Calculated properties

At the LDA (VWN) level, Al3 Cu2 Ir1 (#123) shows a density of states N(E) averaged over approximately EF ± 0.2 eV of 0.325 states/eV per atom. According to BEEF-vdW, Mo3 N1 P1 (#63) has a density of states N(E) averaged over approximately EF ± 0.2 eV of 0.758 states/eV per atom. At the DD-r²SCANH level, Ag1 Na1 Se1 (#67) (lattice fixed to that of NaAgS) shows a calculated bandgap energy of 3.53 eV. At the HSE12 level, Cd5 Mn1 Pt6 (#71) shows a total magnetic moment per atom of 0.40 Bohr magnetons per atom. According to WC, Al1 Cr1 Hf1 Ru1 (#216) has a largest local spin magnetic moment μ_spin of 2.771 μ_B. According to DFT-HSE06, BeCd4S5 (I-4) (+1.5% biaxial strain in the (001) plane) has a strain perpendicular to the (001) plane of -1.928 %. At the HSE06+D3 level, nitronium nitrate (N2O5) (P63/mmc) shows a volume of 12.0 Å^3/atom. Experimentally, it has a volume of 11.89 Å³/atom (diffraction). At the DFT-PBEsol level, Li2SnF6 (R3) shows a density of 3.794 g/cm^3, a mean distance to the closest neighbouring atom of 1.989 Å, a length of lattice vector a of 5.199 Å, a c-axis length of 13.83 Å and a mean distance between the tin site and the 6 closest atoms of 1.990 Å. At the TM level, InAlTe2 (Cm) shows a calculated lowest direct bandgap of 0.649 eV. According to N12, Mg1 Ru2 Ta1 (#225) has a heat of formation of -0.32 eV atom⁻¹. At the DFT-r2SCAN level, In6GaAs6Sb (R3m) (+3.6% biaxial strain in the (0001) plane) shows a strain perpendicular to the (0001) plane of -1.944 %. At the DFT-PBEsol level, NiTi (P31m) (+2% uniaxial strain along [0001]) shows a length of lattice vector a of 7.108 Å, a c-axis length of 5.391 Å, a density of 6.751 g/cm^3, a mean distance to the closest neighbouring atom of 2.453 Å, a shortest bond length from Ni to its first coordination sphere of 2.402 Å and a distance from Ni to its farthest first-shell neighbor of 2.990 Å. Measurements on unstrained NiTi (phase not stated) find a density of 6.4 g/cm³. According to HSEsol, Ca1 Hf1 K2 Se4 (#10) has a calculated lowest direct bandgap of 1.665 eV. At the revTPSS level, orthorhombic Bi2S3 (uniaxially strained by -3% along [001], zero transverse strain) shows a calculated lowest direct bandgap of 1.355 eV. In the lab, Bi2S3 (Pnma) shows a smallest direct gap of 1.7 eV (electrodeposited film). At the DFT-HSE06 level, As2 Cr1 Mn1 (#31) (+1% isotropic strain within the (100) plane) (remark: doubtful: it relaxed to a cell whose proportions differ from the given one's by over 8%) shows a volume of 17.9 Å^3/atom. According to DFT-PBEsol, Cl1 F1 Yb1 (#129) (at a pressure of 3 GPa) (remark: doubtful: two programs disagree under PBEsol) has a volume of 14.7 Å^3/atom.